Simulation summary

r2SCAN+rVV10 shifted to the HSE06 gap gives CdInGaTe2Se2 (C2, monoclinic) a calculated onset energy in excess of the band gap E_g of 0.16 eV, an E_onset (direct absorption, α = 10/μm) of 2.79 eV, a direct optical absorption coefficient α at λ = 589 nm of 2.1 per μm and a photovoltaic efficiency limit of a 0.5 μm film from direct optical transitions of 22.4 %.
Experiment gives C5H11GdO8 (P21/m) a volume of 9.88 Å³/atom (100 K, diffraction). r2SCAN+rVV10 predicts that C5H11GdO8 (P2_1/m, monoclinic) has a V/N of 9.3 Å^3/atom.
DFT (r2SCAN) predicts that Y2Ni2Al (C2/c, monoclinic) has a hyperbolic bandwidth of 0.00 eV and an interband ε_2 averaged over 800–2500 nm of 44.
r2SCAN+rVV10 gives Na3ScPu2Se6 (C2/m) a m_e* at 2° from a of 11 m₀ and an electron mass parallel to the b-axis of 16 m₀.
r2SCAN+rVV10 gives Ag3SiSe4 (I-42m, tetragonal) a free-carrier plasma energy without interband screening of 2.22 eV, a minimum unscreened plasma energy over polarizations of 2.06 eV, a ħω of the lowest plasmon of 1.44 eV, a width Δ(ħω) of the transparency band above the plasmon of 0.18 eV, a solar absorptance α_s (opaque) of 73 % and a visible light transmission (VLT) through a 10 nm film of 85 %.
DFT (r2SCAN) gives NbRuRhSn (I-4m2, tetragonal) a bulk elastic modulus of 224 GPa.
DFT (r2SCAN) gives Zr7In3N2 (Cmmm, orthorhombic) a bulk elastic modulus of 131 GPa.
DFT (r2SCAN) gives LiYbNb2O6F (I-4m2) a number of 2p electrons per oxygen atom in filled states of 4.9, an oxygen 2p band centre (filled states only, Fermi level at zero) of -5.41 eV, a number of 2p electrons per fluorine atom in filled states of 5.6 and a fluorine 2p band centre (filled states only, Fermi level at zero) of -7.37 eV.
DFT (r2SCAN) gives Ca2Pd3ZnGa4 (P-4m2, tetragonal) a magnitude of C_Q(Zn) of 2.88 MHz and a maximum zinc nuclear quadrupole resonance (NQR) frequency of 0.865 MHz.
DFT (r2SCAN) predicts that HfGa2Al (I-4m2, tetragonal) has an average Bader volume of Hf of 15.3 Å3, an average Bader volume of Ga of 19.1 Å3 and an average Bader volume of Al of 13.8 Å3.
In the lab, C8H4Cl12CuN6 (P-1) shows a volume of 17.81 Å³/atom (296 K, diffraction). r2SCAN+rVV10 predicts that C8H4Cl12CuN6 (P-1, triclinic) has a V/N of 17.1 Å^3/atom.
r2SCAN+rVV10 predicts that Zn2I3Br (Pmm2, orthorhombic) has an effective mass of electrons of 0.29 m₀.